When Ca2Co2O5 (Cc) is calculated with r2SCAN, the largest on-site spin moment is 2.870 μB. When monoclinic TiVPtS₆ (Cm) (-2% isotropic strain within the (010) plane) is calculated with rev-vdW-DF2, the largest on-site spin moment is 0.917 μB, the strain energy per atom is 5.255 meV per atom and the average in-plane normal stress (+ tensile, − compressive) is -2.214 GPa. When BaFeCoP2O8 (R3) is calculated with PBEsol, the largest on-site spin moment is 3.671 μB. When BaMnO2 (P3121) is calculated with HSE06, the largest on-site spin moment is 4.442 μB. We ran HSE06 on trigonal LiVSe₂ (P-3m1) (at p = 4 GPa) and found that its largest on-site spin moment is 1.904 μB. We ran rev-vdW-DF2 on orthorhombic Zn₂CrS₄ (Fmm2) and found that its largest on-site spin moment is 1.912 μB. When monoclinic manganese(III) fluoride (MnF₃) (C2/c) (uudd state) is calculated with vdW-DF-cx+U (remark: doubtful: it relaxed to a cell whose proportions differ from the given one's by over 8%), the largest on-site spin moment is 3.867 μB and the energy difference ΔE with respect to the FM-initialised solution is 23.77 meV per Mn atom. When MnF3 (monoclinic, C2/c) is measured, the ordered moment is 4 μB (for Mn, 4.2 K). We ran mTASK on triclinic CuFeBr₂I₂ (P1) (+2% isotropic strain within the (010) plane) and found that its largest on-site spin moment is 3.948 μB. When tetragonal FePd₄ (I4/m) (up-up-down spin configuration) is calculated with PBEsol, the largest on-site spin moment is 3.235 μB, the energy relative to the FM-initialized state is 60.19 meV per Fe atom, the density of states within about 0.4 eV of the Fermi energy is 1.150 states/eV per atom and the DOS spin polarization near EF is -8.05 %. We ran r2SCAN on Ti2NbVO8 (P2/m) (+0.5% biaxial strain in the (001) plane) and found that its largest on-site spin moment is 1.724 μB, its strain energy per atom is 0.175 meV per atom and its average in-plane normal stress (+ tensile, − compressive) is 0.751 GPa. When monoclinic AlVNb₂O₈ (Cm) (antiferromagnetic order between adjacent (001) planes) is calculated with HSE06, the largest on-site spin moment is 1.821 μB. We ran rVV10+SOC on alpha-O (C2/m) (started as C2/c) and found that its largest on-site spin moment is 0.809 μB, its largest orbital moment magnitude on any atom is 0.000 μB and its energy per atom referenced to the C2/m structure is -0.08 meV per atom. When tetragonal Ce₂AsCl₂I (P4mm) (uniaxial strain ∥ [001]: +1%) is calculated with PBEsol, the largest on-site spin moment is 0.919 μB, the strain energy per atom is 0.619 meV per atom, the uniaxial stress (+ tensile, − compressive) is 0.898 GPa, the density of states within about 0.2 eV of the Fermi energy is 2.793 states/eV per atom and the DOS spin polarization near EF is 96.25 %. We ran HSE06 on RbDyO2 (R-3m) and found that its largest on-site spin moment is 4.878 μB. We ran optB86b-vdW on tetragonal Cu₂MnSiSe₄ (I-42m) and found that its largest on-site spin moment is 4.109 μB. When K2BaMnV2O8 (P-3m1) is calculated with PBEsol, the largest on-site spin moment is 3.956 μB. We ran TASK on rhombohedral BaVCl₆ (R-3) (parallel (FM) spin order) and found that its largest on-site spin moment is 1.167 μB. When rhombohedral CsTmS₂ (R-3m) is calculated with r2SCANh, the largest on-site spin moment is 1.922 μB. When hexagonal CaFe₆Ni₃As₅ (P6₃/mmc) is calculated with PBE, the largest on-site spin moment is 2.020 μB. When monoclinic RbGdSeS (P2/m) is calculated with AM05+U, the largest on-site spin moment is 6.885 μB. When monoclinic SrCaIrGaO₆ (Cm) (uniaxial strain ∥ [001]: -2%) is calculated with HSE06, the largest on-site spin moment is 1.215 μB. We ran HSE06 on trigonal manganese silicon telluride (Mn₃Si₂Te₆) (P-31c) (remark: not the ground state) and found that its largest on-site spin moment is 4.440 μB. In the lab, Mn3Si2Te6 (P-31c) shows an ordered moment of 4.55 μB (for Mn, neutron diffraction). When tetragonal FePd₂Cu (I4/mmm) (uudd state) is calculated with WC, the largest on-site spin moment is 3.171 μB and the energy relative to the FM-initialized state is 83.17 meV per Fe atom. When rhombohedral CrGaB₂O₆ (R-3) (parallel (FM) spin order) is calculated with TASK, the largest on-site spin moment is 3.053 μB.